DFT results

With r²SCAN+SOC, we obtain for hexagonal TiAuAl in P63/mmc (under biaxial strain of +1.5% in the (10-10) plane) a cell volume per atom of 16.4 Å3/atom.

With DFT-r2SCAN, we obtain for tetragonal Al4PAsSb2 in I-42m a cell volume per atom of 25.3 Å3/atom.

With DFT-r2SCAN, we obtain for Pt2ZnGe2 in P-3m1 a cell volume per atom of 16.8 Å3/atom.

With DFT-HSE06, we obtain for trigonal Cd2Mg2SeTe3 in P3m1 a cell volume per atom of 32.6 Å3/atom.

With DFT-r2SCAN, we obtain for tetragonal RbKCdO2 in I4mm (under biaxial strain of -3% in the (001) plane) a cell volume per atom of 22.1 Å3/atom.

With WC, we obtain for tetragonal Ag2MgSiO4 in I-4 (pressure: 8 GPa) a cell volume per atom of 12.1 Å3/atom.

With DFT-r2SCAN, we obtain for tetragonal Ag3Be2F7 in I4/mmm (pressure: 16 GPa) a cell volume per atom of 9.4 Å3/atom.

Calculations on C5H5NO3S in P21/c (at 3 GPa) with r²SCAN+D3(BJ) yield a cell volume per atom of 8.5 Å3/atom. Experiment gives C5H5NO3S (P21/c) at ambient pressure a volume of 10.26 Å³/atom (298 K, diffraction).

Calculations on monoclinic TaMo3S4Te4 in Pm with r²SCAN+D3(BJ) yield a cell volume per atom of 22.2 Å3/atom.

Calculations on monoclinic Ru2Hf2C3 in C2/m with DFT-r2SCAN yield a cell volume per atom of 12.4 Å3/atom.

Calculations on triclinic C9H6FNO3Se in P-1 with r²SCAN+D3(BJ) yield a cell volume per atom of 10.7 Å3/atom.

Calculations on orthorhombic MgFePdPt in Pmm2 with PET-OMat-S (machine-learned potential) yield a cell volume per atom of 15.0 Å3/atom.